First-principles data

Task: estimate the HSE06@PBE result for 8H-SiC [P63mc] (+3% biaxial strain in the (10-10) plane).
Answer: theoretical E_gap 2.31 eV
Experiment gives unstrained SiC (8H, P63mc) a band gap of 2.86 eV (indirect, exciton gap).

Task: estimate the rev-vdW-DF2 result for AlBN2 [Pmm2, no. 25].
Answer: theoretical E_gap 2.67 eV

Q: What does AM05 give for Sn2CdZn3O8 [Pm, no. 6]?
A: The theoretical E_gap is 0.74 eV.

Task: estimate the r²SCAN+D3(BJ) result for InB5N3P3 [P3m1, no. 156].
Answer: theoretical E_gap 0.00 eV

Q: What does revTPSS give for SnCuGd [P6_3mc, no. 186] (uniaxial strain ε = +2% along [1-100])?
A: The theoretical E_gap is 0.00 eV.

Task: estimate the GGA-PBE result for AlGaCu2O4 [P-3m1, no. 164].
Answer: theoretical E_gap 1.24 eV
When CuAl0.5Ga0.5O2 (alloy, R-3m) is measured, the band gap is 2.84 eV (optical absorption).

Task: estimate the GW (G0W0 from PBEsol) result for Al5GaN6 [P31m, no. 157] ((11-20) in-plane biaxial strain of +2%).
Answer: theoretical E_gap 4.88 eV

Task: estimate the r²SCAN result for CaCdMg2Se4 [Cm, no. 8] ((001) in-plane biaxial strain of +2%).
Answer: theoretical E_gap 2.37 eV

Task: estimate the PBE+D3(BJ) result for ordered VSe0.5Te1.5 [P3m1, no. 156] (with the lattice vectors of Mo2SeTe3).
Answer: theoretical E_gap 0.00 eV

Q: What does HSE give for ordered AlAs0.5Sb0.5 [P-4m2, no. 115] ((001) in-plane biaxial strain of +1%)?
A: The theoretical E_gap is 1.38 eV.

Q: What does HSE give for ordered Ga0.25Al0.75Te [I-42m, no. 121]?
A: The theoretical E_gap is 0.00 eV.

Task: estimate the GGA-PBE result for PbYPS [P4/mmm, no. 123] (under biaxial strain of -4.5% in the (001) plane, other dimensions fixed).
Answer: theoretical E_gap 0.00 eV